Computed values

At the r2SCAN+D3(BJ) level, a two-dimensional crystal of AlCl3 (aluminum chloride) [C2/m, monoclinic] (1 layer) shows an E_vac − E_CBM of 2.0 eV. At the WC level, zinc-blende tin carbide(110) surface [F-43m, cubic] (3.6 Å film, hydrogen-capped) shows an E_vac − E_CBM of 1.9 eV. At the rSCAN level, the neutral Co_i defect in CaCoAuAl9 [P-6m2, hexagonal] (24-atom cell, from the pure elements) (remark: doubtful: it includes the strain energy of another functional's geometry) shows an energy of formation of 0.0 eV. At the GGA-PBEsol level, the Zn_Cd defect in CdAl2Se4 (cadmium aluminum selenide) [I41/amd, tetragonal] (1 in 4) shows a calculated max. energy gap near EF of 1.380 eV and a calculated E_gap (HOMO-LUMO) of 1.380 eV. Experimentally, undoped CdAl2Se4 (I-4) has a band gap of 3.08 eV (13 K, optical energy gap). According to GGA-PBE, MoCoSi [F-43m, cubic] (remark: doubtful) has an average DOS within approximately ±0.4 eV of the Fermi level of 1.026 states/eV per atom and a spin polarisation of the electronic states near the Fermi level of 36.66 %. According to GGA-PBEsol, CaMg4O5 [R-3m, rhombohedral] has a bulk modulus B of 148 GPa. At the r2SCAN+D4 level, SrCu2Sb2 [P4/nmm, tetragonal] shows an average DOS within approximately ±0.2 eV of the Fermi level of 0.296 states/eV per atom. At the GGA-PBEsol level, wurtzite cadmium selenide(11-20) surface [P63mc, hexagonal] (6.5 Å film) shows an E_vac − E_CBM of 4.1 eV. In the lab, CdSe (wurtzite, P63mc) shows an electron affinity of 4.95 eV (300 K). At the SevenNet-0 (machine-learned potential) level, the Sn_As defect in ordered AlP0.5As0.25Sb0.25 [Pm, monoclinic] (1 in 4) shows a substitution energy of 1.6 eV. According to PBE+D3(BJ), ordered Hf0.5Ti0.5Cl4 [P2, monoclinic] has a volume of 26 Å³ per atom. At the PBEsol+D3 level, the (001) surface of orthorhombic BaCl2 [Pnma] (18.7 Å film) shows a VBM depth below vacuum of 6.8 eV. According to rSCAN, Ba6N2BiAs [Fm-3m, cubic] (remark: doubtful: it includes the strain energy of another functional's geometry) has an E_form of -0.9 eV atom⁻¹. At the LDA level, CdHg2S3(11-20) surface [P3m1, trigonal] (6.3 Å film) shows an E_vac − E_CBM of 4.9 eV. According to GGA-PBE, a neutral Sn vacancy (site 2 of 2) in SnGe2 [P3m1] (24-atom cell) has a mean outward displacement of first-shell atoms from the defect site of -0.313 Å and a maximum host-atom displacement of 0.479 Å. At the WC level, the Cd_Al defect in delafossite copper aluminum oxide [R-3m, rhombohedral] (1 in 7) shows a calculated max. energy gap near EF of 1.905 eV and a calculated E_gap (HOMO-LUMO) of 0.000 eV. At the GGA-PBE level, the (0001) surface of InGaO3 [R-3] (18.8 Å film) (remark: doubtful: it includes the strain energy of another functional's geometry) shows a surface energy σ of 1.1 J m⁻². According to PW91, Ga substituting for Li (site 2 of 2) in Li4BaNaSi2 [Pmm2] (12.5% Ga) has an average DOS within approximately ±0.4 eV of the Fermi level of 0.214 states/eV per atom. According to GGA-PBEsol, the (010) surface of CoAs2 (cobalt diarsenide) [P21/c, monoclinic] (11.6 Å film) has an E_vac − E_CBM of 4.9 eV. At the MS2 level, the neutral V_Ge defect (site 2 of 2) in GeSi2N4 [Pm, monoclinic] (28-atom cell) shows a total magnetic moment per cell of 4 Bohr magnetons and a largest local magnetic moment (spin contribution) of 0.712 Bohr magnetons. According to LDA, the Bi_Sn defect in δ-AuSn [P63/mmc, hexagonal] (1 in 16) has a substitution energy of 0.4 eV. At the rVV10 level, BiPd(11-20) surface [P63/mmc, hexagonal] (8.5 Å film) shows a workfunction of 4.5 eV. At the r²SCAN level, the (100) surface of ThSb2 (thorium diantimonide) [P4/nmm, tetragonal] (10.9 Å film) shows a mean nearest-neighbor separation of 3.115 Å, a slab thickness between the outermost nuclei of 8.889 Å and a minimum distance between any two atoms of 3.047 Å. At the GGA-PBEsol level, the neutral V_Te defect (site 3 of 5) in ordered Mg0.2Zn0.8Te [Cm, monoclinic] (30-atom cell, from the pure elements) shows an energy of formation of 2.8 eV. According to LDA, In2SbBi(010) surface [P21/m, monoclinic] (9.7 Å film) (remark: doubtful) has an average DOS within approximately ±0.2 eV of the Fermi level of 0.355 states/eV per atom.